When YCoAl2 [Cmcm] (+1.5% uniaxial strain along [100]) is calculated with AM05, the cell volume per atom is 17.2 Å3/atom.
We ran PBEsol on NiAg₂In₄ [R3̄m, no. 166] and found that its cell volume per atom is 21.2 Å3/atom.
When WC-type molybdenum mononitride is calculated with OFR2, the cell volume per atom is 10.0 Å3/atom. Measurements on MoN (P63mc) find a volume of 10.01 Å³/atom (diffraction).
We ran HSE06 on SrRh₂SiAs [I4mm, no. 107] and found that its cell volume per atom is 18.1 Å3/atom.
We ran HISS on Tl₂GeS [I4̄2d, no. 122] and found that its cell volume per atom is 29.3 Å3/atom.
When dihafnium silicide (Hf₂Si) [I4/mcm, no. 140] is calculated with PET-MAD-S 1.6 (machine-learned potential), the cell volume per atom is 18.6 Å3/atom.
When ordered In₀.₂Ga₀.₆Al₀.₂N [R3m, no. 160] is calculated with PBEsol, the cell volume per atom is 12.0 Å3/atom.
We ran LDA on chalcopyrite zinc silicon arsenide and found that its cell volume per atom is 20.9 Å3/atom.
We ran HSE06 on PtPdAg4 [Pmmm] and found that its cell volume per atom is 16.6 Å3/atom.
When magnesium molybdate (MgMoO₄) [P2₁/c, no. 14] is calculated with LDA, the cell volume per atom is 26.5 Å3/atom. When MgMoO4 (C2/m) is measured, the volume is 13.23 Å³/atom (293 K, diffraction).
When AgMg₂GaSe₄ [I4̄2m, no. 121] is calculated with r2SCAN, the cell volume per atom is 25.5 Å3/atom.
When YAg₂Ga₂ [Fmmm, no. 69] is calculated with HSE06, the cell volume per atom is 19.9 Å3/atom.